Simulation summary

Calculations on ZrFe4Si2 (Pnnm) with r2SCAN meta-GGA yield a volume of 13.4 Å³/atom.

With optB86b-vdW, we obtain for GeSe (P21/m) a volume of 23.5 Å³/atom. As measured, GeSe (Pnma) has a volume of 22.57 Å³/atom (diffraction).

With r2SCAN+rVV10, we obtain for monoclinic Ta$_{7}$BiP (tantalum bismuth phosphide) (C2/m) a volume of 18.3 Å³/atom.

With r2SCAN meta-GGA, we obtain for tetragonal ZnAl$_{2}$SnAs$_{4}$ (zinc aluminum tin arsenide) (I$\bar{4}$2m) a volume of 24.0 Å³/atom.

With r2SCAN+rVV10, we obtain for monoclinic KVMoO$_{6}$ (potassium vanadium molybdenum oxide) (Cm) a volume of 13.6 Å³/atom.

With r2SCAN meta-GGA, we obtain for Nb5CuB3 (Cmcm) a volume of 13.0 Å³/atom.

With r2SCAN meta-GGA, we obtain for TaVCrB2 (I4/m) a volume of 10.4 Å³/atom.

With r2SCAN+rVV10, we obtain for trigonal Cu$_{2}$Se$_{3}$ (copper selenide) (P3m1) a volume of 20.1 Å³/atom.

With r2SCAN meta-GGA, we obtain for rhombohedral Y$_{2}$In$_{3}$N$_{5}$ (yttrium indium nitride) (R3m) a volume of 16.8 Å³/atom.

With r2SCAN+rVV10, we obtain for monoclinic Cu$_{2}$HgSn$_{2}$O$_{4}$ (copper mercury tin oxide) (Pm) a volume of 13.4 Å³/atom.

With r2SCAN+rVV10, we obtain for monoclinic RuIrTaSe$_{6}$ (ruthenium iridium tantalum selenide) (C2/m) a volume of 21.6 Å³/atom.

Calculations on Mn2WO5 (P-1) with r2SCAN+U yield a volume of 12.5 Å³/atom.

Calculations on rhombohedral Ca$_{3}$Mg$_{2}$As$_{2}$S$_{2}$ (R$\bar{3}$m) with r2SCAN meta-GGA yield a volume of 23.3 Å³/atom.

With r2SCAN meta-GGA, we obtain for Ta$_{2}$Ni$_{3}$Si Laves phase a volume of 12.8 Å³/atom.

Calculations on Cr4Sb2P3 (C2/m) with r2SCAN+rVV10 yield a volume of 17.7 Å³/atom.

Calculations on triclinic Cu$_{2}$Hf$_{2}$O$_{5}$ (copper hafnium oxide) (P$\bar{1}$) with r2SCAN meta-GGA yield a volume of 11.8 Å³/atom.